How well do first-principles methods describe C18H20N2S2 (P-1)?

### Volume
| source | value | notes |
|---|---|---|
| r²SCAN+rVV10 | 9.22 Å³/atom | calculated |
| experiment | 10.04 Å³/atom | 298 K, diffraction |